Calculated properties

1. tetragonal V-Al-Sn compound V₄AlSn (P4/mmm, No. 123): DFT (r2SCAN) ΔHf -0.18 eV atom⁻¹
2. orthorhombic strontium tin sulfide (Sr₂SnS₄) (Ama2, No. 40): r2SCAN+rVV10 ΔHf -1.65 eV atom⁻¹
3. rhombohedral Nb-Fe compound Nb₆Fe₇ (R3̄m, No. 166): DFT-PBEsol ΔHf -0.15 eV atom⁻¹
4. rhombohedral Hf-Fe-Co-Ga compound HfFe₃Co₈Ga₄ (R3̄m, No. 166): DFT (r2SCAN) ΔHf -0.27 eV atom⁻¹
5. monoclinic BaNa₂Si₂O₆ (P2₁, No. 4): DFT (r2SCAN) ΔHf -2.86 eV atom⁻¹
6. double perovskite tricalcium tungstate: r2SCAN+U ΔHf -3.06 eV atom⁻¹ [experimental value: formation enthalpy -2930 kJ/mol (298 K, thermochemical tables)]
7. BiCo2O6 (P-31m): DFT (r2SCAN) ΔHf -1.10 eV atom⁻¹
8. monoclinic lithium lead fluoride (LiPbF₅) (C2/c, No. 15): r2SCANh ΔHf -2.41 eV atom⁻¹
9. monoclinic Sr-Rh-Al compound Sr₂Rh₂Al (C2/c, No. 15): DFT (r2SCAN) ΔHf -0.54 eV atom⁻¹
10. rhombohedral lead hafnium zirconium oxide (Pb₂HfZrO₆) (R3, No. 146): DFT (r2SCAN) ΔHf -2.74 eV atom⁻¹
11. hexagonal Li-Cu-Sn compound LiCu₂Sn (P6₃/mmc, No. 194): DFT (r2SCAN) ΔHf -0.19 eV atom⁻¹
12. rhombohedral Sc₄AsS₃ (R3̄m, No. 166): DFT (r2SCAN) ΔHf -1.99 eV atom⁻¹
13. tetragonal barium yttrium iron oxide (Ba₂YFe₃O₈) (P4/mmm, No. 123): DFT (r2SCAN) ΔHf -2.54 eV atom⁻¹
14. rhombohedral Ba-Rh-Cu compound BaRh₂Cu (R3̄m, No. 166): DFT (r2SCAN) ΔHf -0.11 eV atom⁻¹
15. triclinic ordered GeSe₀.₇₅S₀.₂₅ (P1̄, No. 2): r2SCAN+rVV10 ΔHf -0.23 eV atom⁻¹
16. triclinic BGGS (P1, No. 1), spin polarization neglected: hybrid DFT (HSE06) ΔHf -1.05 eV atom⁻¹
17. K2Pb3MnO8 (R3m): hybrid DFT (HSE06) ΔHf -1.14 eV atom⁻¹
18. CaCuBi (P63/mmc): DFT (r2SCAN) ΔHf -0.58 eV atom⁻¹
19. 2H-copper aluminum dioxide (P6₃/mmc, No. 194): DFT (r2SCAN) ΔHf -2.29 eV atom⁻¹
20. cubic Sc-Pd-Sn compound Sc₃Pd₄Sn (Im3̄m, No. 229): DFT (r2SCAN) ΔHf -0.81 eV atom⁻¹
21. tetragonal gadolinium telluride (Gd₃Te₄) (I4/mmm, No. 139): r2SCAN+rVV10 ΔHf -1.61 eV atom⁻¹
22. cubic rubidium barium cobalt hydride (RbBaCoH₆) (F4̄3m, No. 216): DFT (r2SCAN) ΔHf -0.45 eV atom⁻¹
23. brownmillerite GaScSr₂O₅: DFT (r2SCAN) ΔHf -3.08 eV atom⁻¹
24. monoclinic thallium bismuth fluoride (TlBi₂F₇) (P2₁/c, No. 14): DFT (r2SCAN) ΔHf -2.45 eV atom⁻¹